Calculated properties

| Crystal | Space group | Case | Theory | Remark | Result | experiment |
|---|---|---|---|---|---|---|
| TiPd7Pb2 | I4/mmm | - | r2SCAN meta-GGA | - | modulus of rigidity 34 GPa; Young's modulus 93 GPa | - |
| ZrTi2Te | Cmcm | - | r2SCAN meta-GGA | - | calculated band-gap energy 0.00 eV | - |
| Pd5Ag2Bi | I4/mmm | (116) surface | r2SCAN meta-GGA | - | E_surf 1.21 J m⁻² | - |
| La2O | P4/mmm | - | r2SCAN meta-GGA | - | equilibrium crystal shape (ECS) elongation 1.11; flatness of the equilibrium crystal habit 1; Wulff area fraction of the main facet family 32 %; Wulff-shape surface energy Σγ_hkl A_hkl/ΣA_hkl 0.778 J m⁻²; formation energy at a particle size of 5 nm -1.863 eV/atom; sphericity of the Wulff shape 0.94 | - |
| Ca2Hf7O16 | R-3 | interstitial Co | r2SCAN meta-GGA | - | Co binding energy (one added atom) -4.40 eV; volume change on inserting one Co atom 8.7 Å³; Co-induced change in net cell magnetic moment (one atom added) 1 Bohr magnetons | - |
| LaMg2Ni (100) surface | Cmcm | no spin | r2SCAN meta-GGA | - | work function φ 3.15 eV | - |
| HoRuGe (101) surface | Pnma | - | RPBE | on (101), C next to Ho and Ru, H to Ru | RPBE activation energy for CH4 dissociation from the gas phase 0.788 eV; RPBE transition-state energy for CH4 dissociation 0.79 eV | - |
| Mg3ZnTe4 | P-43m | - | r2SCAN meta-GGA | - | formation energy per atom -0.92 eV/atom | - |
| Ca4Ir3O10 | P21/c | - | r2SCAN meta-GGA | - | ρ 7.02 g/cm3; energy above the convex hull of competing phases 124 meV atom⁻¹; crystal binding energy relative to isolated atoms 5.36 eV/atom; density of states at the Fermi level 0.31 per eV per atom | - |
| Mg2MnIr5B2 | P4/mbm | - | r2SCAN meta-GGA | - | formation energy per atom -0.53 eV/atom | - |
| Sr2Pd4Zn5 (130) surface | Fmmm | - | r2SCAN meta-GGA | - | work function φ 3.34 eV | - |
| Th3P4-type zirconium(IV) nitride | - | - | r2SCAN meta-GGA | - | ρ 7.04 g/cm3; energy above the convex hull of competing phases 61 meV atom⁻¹; crystal binding energy relative to isolated atoms 6.92 eV/atom | density 7.15 g/cm³ (cubic (c-Zr3N4)) |
| Cu19Sn16 | P1 | (001) surface | r2SCAN meta-GGA | - | E_surf 0.89 J m⁻² | - |
| SrV2O6 (strontium metavanadate) | C2/m | - | the study of doping limits (r2SCAN, against HSE06's band edges) | - | n-type doping limit below the CBM 1.10 eV | - |
| Ba2NiRh | R3m | - | a calculation of the electrons' pair interaction (RPA screening on LDA's bands) | - | screened Coulomb interaction parameter μ 0.36 | - |
| Zr3IrS | Cmcm | - | r2SCAN meta-GGA | - | formation energy per atom -1.19 eV/atom | - |
| Li2MnSiO4 (lithium manganese silicate) | Pmn21 | - | r2SCAN meta-GGA | - | bulk modulus 95 GPa | - |
| TiW2O8 | C2/m | - | r2SCAN meta-GGA | relaxed again to a c axis 6% longer than its try's | high-frequency relative permittivity 4.60; minimum optical phonon frequency at q = 0 33 cm-1 | - |
| Fe3Pt7 (11-1) surface | C2/m | - | r2SCAN meta-GGA | on (11−1) | ΔE‡_diss from H2S(g) (r²SCAN) 0.00 eV | - |
| Ag2CdGeSe4 (001) surface | I-4 | - | r2SCAN meta-GGA | may be polar | E_surf 0.48 J m⁻² | - |
| monazite-type LaAsO4 | P21/c | - | r2SCAN meta-GGA | - | V/N 13.9 Å³/atom | - |
| MgO | Fm-3m | - | r2SCAN+U | - | V/N 9.3 Å³/atom | volume 9.31 Å³/atom (296 K, diffraction) |
| Ti2BeSi2 | P4/mbm | - | r2SCAN meta-GGA | - | formation energy per atom -0.48 eV/atom | - |
| LuSc3Mn4Si4 | Pm | - | r2SCAN meta-GGA | - | modulus of rigidity 71 GPa; Young's modulus 169 GPa | - |
| Pd32N | Pm-3m | no spin | r2SCAN meta-GGA | - | formation energy per atom 0.05 eV/atom | - |
| GaAlAsP | R3m | - | HSE06 hybrid DFT | - | N_v*K* for holes (HSE06) 1.1; smallest principal hole effective mass (HSE06) 0.41 m_0; largest eigenvalue of the HSE06 hole effective mass tensor 1.05 m_0; min[E_VB1(k) − E_VB2(k)] for the top two valence bands near the VBM (HSE06) 0.05 eV; assured valence-band Fermi surface complexity factor N_v*K* from HSE06 1.1; assured valence-band density of states effective mass at the HSE06 level 0.55 m_0 | - |
| Cu11Mn13O32 | C2/m | - | r2SCAN+U | - | bulk modulus 163 GPa | - |
| Fe5NiGa6 | Cmmm | - | r2SCAN meta-GGA | - | formation energy per atom -0.11 eV/atom | - |
| LiInS2 (lithium thioindate) | Pna21 | - | HSE06 hybrid DFT | - | calculated minimum direct band gap 3.32 eV | band gap 3.57 eV (orthorhombic, direct) |
| Ba2GeAs2 | P21/c | - | r2SCAN+rVV10 | - | V/N 31.2 Å³/atom | - |
| CsNaS | P4/nmm | - | HSE06 hybrid DFT | - | calculated band-gap energy 3.49 eV | - |
| Hg3CdSe4 | Pmn21 | - | HSE06+D3 | - | V/N 28.1 Å³/atom | - |